Computed values

NiAgGa4 (P4/mmm), under uniaxial strain of -2% in the [001] direction / PET-OMat-S (machine-learned potential) / E_strain: 0.977 meV per atom / tension-positive uniaxial stress: -0.900 GPa
AgAuSrO2 (C2/c) / MACE-MPA-0 (machine-learned potential) (remark: without LO-TO splitting) / highest phonon wavenumber at q = 0 (without LO–TO splitting): 500 cm⁻¹
CsMg3CdP3 (Pmm2) / GGA-PBEsol / unit cell dimension a: 4.336 angstrom / length of lattice vector b: 4.370 angstrom / c lattice constant: 10.41 angstrom / calculated density: 3.461 g/cm^3 / average nearest-neighbor distance ⟨dNN⟩: 2.717 angstrom
Nb10Mo (C2/m) / HSEsol / DOS near EF (about ±0.4 eV): 0.984 states/eV per atom
L12 VCo3, biaxially strained by +3% in the (111) plane / SOGGA / DOS near EF (about ±0.2 eV): 0.965 states/eV per atom / average Fermi velocity: 2.545 10⁵ m/s / E_strain: 34.55 meV per atom / average of the two in-plane principal stresses (tension taken as positive): 16.67 GPa
ε-TaN (P-62m) / HSE / calculated band-gap energy: 0.0 eV; vs experiment: band gap = 0 eV (ε, hexagonal, a metal, no gap)
Rb2TiClBr5 (I4mm), in the Rb2ZrClBr5 lattice / HSE / E_onset (α = 10 μm⁻¹): 3.188 eV / R at 589 nm: 10.71 % / index of refraction n for 589 nm light: 1.973 / extinction coefficient κ (λ = 589 nm): 0.000 / index of refraction n for 193 nm light: 2.038 / extinction coefficient κ (λ = 193 nm): 0.398
TiMn4Al (F-43m), biaxially strained by -3% in the (111) plane / GGA-PBEsol / mean atomic volume: 12 Å³/atom
AgHF2 (P63/mmc), +2.4% biaxial strain in the (0001) plane / MACE-MPA-0 (machine-learned potential) / E_strain: 1.326 meV per atom / average of the two in-plane principal stresses (tension taken as positive): 0.598 GPa
Co7Sn (Fm-3m) / GGA-PBEsol / formation energy per atom: 0.1 eV per atom
Ti2MnFeNi2Al2 (P-4m2) / GGA-PBEsol / magnetic moment: 0.1 μB/atom
Nb2Co2Al (Immm) / r²SCAN / formation energy per atom: -0.2 eV per atom
Ta7Ni (Im-3m), biaxially strained by +2.25% in the (110) plane / r²SCAN / DOS near EF (about ±0.2 eV): 0.992 states/eV per atom / E_strain: 11.30 meV per atom / average of the two in-plane principal stresses (tension taken as positive): 4.734 GPa
AgNbO3 (C2/m) / r²SCAN / mean atomic volume: 13 Å³/atom; vs experiment: AgNbO3 (Pbcm): volume = 12.15 Å³/atom (292 K, diffraction)
YHCl2 (P63/mmc), under uniaxial strain of +0.5% in the [1-100] direction / r2SCAN+D3(BJ) / average transverse strain: -0.105 %
TiMoN (I41md), under uniaxial strain of +2% in the [110] direction / GGA-PBEsol / DOS near EF (about ±0.2 eV): 0.814 states/eV per atom / E_strain: 3.875 meV per atom / tension-positive uniaxial stress: 5.511 GPa
Ge5SSe4 (I4/m) / PET-OMat-S (machine-learned potential) / mean atomic volume: 22 Å³/atom
TiNi2Zn (P4/mmm) / r²SCAN / DOS near EF (about ±0.2 eV): 0.761 states/eV per atom / average Fermi velocity: 3.257 10⁵ m/s / Voigt–Reuss–Hill shear modulus: 56.15 GPa / polycrystalline Young's modulus (Hill): 151.5 GPa / stiffness matrix element C11: 205.2 GPa / stiffness matrix element C12: 160.2 GPa
Cu5SnSi (P4/mmm) / rSCAN / DOS near EF (about ±0.2 eV): 0.282 states/eV per atom
C4H8Cl2N8Zn (P21/c) / LDA / hole conductivity effective mass (directional harmonic mean): 6.987 m0
Ti2Sb2TeSe (Imm2), under 0.5 GPa / PBEsol+DMFT / long-time d-shell moment in the paramagnet (maximum over sites): 0.064 μ_B / maximum short-time (τ = 0) d-shell moment: 1.609 μ_B / quasi-particle mass in units of the bare band mass: 1.123
VMo2TaSe8 (P3m1) / SCAN / DOS near EF (about ±0.4 eV): 0.196 states/eV per atom / spin polarisation near the Fermi level: -8.02 % / maximum atom-resolved spin moment: 1.163 μ_B
Hg5Se4Te (R3m), biaxially strained by +1.5% in the (0001) plane / GGA-PBEsol / E_strain: 3.356 meV per atom / average of the two in-plane principal stresses (tension taken as positive): 1.188 GPa
Sr2ZrHfO6 (Fm-3m) / HISS / calculated Eg (direct): 5.923 eV